{"formula": "3R-MoS2", "sg": "R3m", "case": "sheet, 2 layers", "xc": "LDA", "theoretical min. direct gap [eV]": 1.630}
{"formula": "silicon ditelluride (SiTe₂)", "sg": "I4̄2d, tetragonal", "case": "(110) surface plane, 11.1 Å thick", "xc": "GGA-PBE", "theoretical min. direct gap [eV]": 0.989}
{"formula": "WMoS₂Se₂", "sg": "Pm, monoclinic", "xc": "LDA", "theoretical min. direct gap [eV]": 1.240, "measured": "WMoS2Se2 (alloy, P63/mmc): optical gap 1.74 eV (nanostructure, UV-Vis absorbance)"}
{"formula": "In₂GaAsSb₂ (112̄0)", "sg": "P3m1, trigonal", "case": "8.8 Å thick", "xc": "r²SCAN", "theoretical min. direct gap [eV]": 1.056}
{"formula": "HfZr₂Se₆", "sg": "R3̄, rhombohedral", "xc": "r²SCAN", "theoretical min. direct gap [eV]": 1.376}
{"formula": "AlBN₂", "case": "(112̄0)-oriented slab, ~7 Å slab cut parallel to {110} of the cubic parent structure, with Sb occupying the outermost Al sites", "xc": "HSE03", "theoretical min. direct gap [eV]": 2.980}
{"formula": "In3PAs2", "sg": "Imm2", "case": "(100) surface, 6.4 Å film", "xc": "GGA-PBE", "theoretical min. direct gap [eV]": 0.922, "measured": "bulk In3PAs2 (alloy, F-43m): band gap 0.7 eV (0 K, transmission edge and photoluminescence)"}
{"formula": "GaAlS₃", "sg": "C2/m, monoclinic", "xc": "HSE06@PBE", "theoretical min. direct gap [eV]": 1.839}
{"formula": "Mg2SSe", "sg": "R-3m", "case": "(11-20) surface, 9.4 Å film", "xc": "HSE03", "theoretical min. direct gap [eV]": 1.762}
{"formula": "Na2LiGaAs2", "sg": "Cmce", "case": "(110) surface, 13.9 Å film", "xc": "HSE06@PBE", "theoretical min. direct gap [eV]": 1.350}
{"formula": "HfZrS₂Se₂", "sg": "P2/m, monoclinic", "case": "two-dimensional (2D) nanosheet, thickness 1 layer", "xc": "PBE+D3(BJ)", "theoretical min. direct gap [eV]": 0.614}
{"formula": "Cs₂PdC₂", "sg": "P3̄m1, trigonal", "xc": "HSE06@PBE", "theoretical min. direct gap [eV]": 2.743}
{"formula": "Sr2AgAuBi2", "sg": "P-6m2", "case": "(11-20) surface, 9.8 Å film", "xc": "HSE06+D3(BJ)", "theoretical min. direct gap [eV]": 0.657}
{"formula": "Zn₃SeTe₂ (112̄0)", "sg": "P3m1, trigonal", "case": "6.3 Å thick", "xc": "HSE06@PBE", "theoretical min. direct gap [eV]": 2.669}
{"formula": "Ba₂S₃", "sg": "I4₁md, tetragonal", "xc": "HSE", "theoretical min. direct gap [eV]": 2.673}
{"formula": "HfSSe", "sg": "P2₁/m, monoclinic", "xc": "HSE06@PBE", "theoretical min. direct gap [eV]": 1.551}
{"formula": "wurtzite zinc(II) sulfide (101̄0)", "sg": "P6₃mc, hexagonal", "case": "13.1 Å thick", "xc": "optB86b-vdW", "theoretical min. direct gap [eV]": 2.205, "measured": "bulk ZnS (2H, P63mc): band gap 3.91 eV (2 K, gap at Gamma)"}
{"formula": "ScAlN₂ (101̄0)", "sg": "R3̄m, rhombohedral", "case": "4.4 Å thick", "xc": "GGA-PBEsol", "remark": "doubtful: the gap is so narrow that the bands may be crossed or inverted", "theoretical min. direct gap [eV]": 0.059}
{"formula": "Ag₂InAlSe₄ (100)", "sg": "I4̄, tetragonal", "case": "9.0 Å thick", "xc": "GGA-PBEsol", "theoretical min. direct gap [eV]": 0.790}
{"formula": "GaAlNP (112̄0)", "sg": "P3m1, trigonal", "case": "3.5 Å thick", "xc": "RPBE", "theoretical min. direct gap [eV]": 2.526}
{"formula": "GeSi₃ (100)", "sg": "Fmm2, orthorhombic", "case": "9.7 Å slab, dangling bonds saturated with H", "xc": "GGA-PBE", "theoretical min. direct gap [eV]": 1.109}
{"formula": "Sc2InN3", "sg": "I4/mmm", "case": "(110) surface, 4.5 Å film", "xc": "GGA-PBEsol", "theoretical min. direct gap [eV]": 1.036}
{"formula": "InGaSSe", "sg": "P6₃mc, hexagonal", "case": "two-dimensional (2D) nanosheet, thickness 1 layer", "xc": "HSE06@PBE", "theoretical min. direct gap [eV]": 2.190}
{"formula": "Ge₂N₂O", "sg": "Cmc2₁, orthorhombic", "xc": "PBE0@PBE", "theoretical min. direct gap [eV]": 5.007}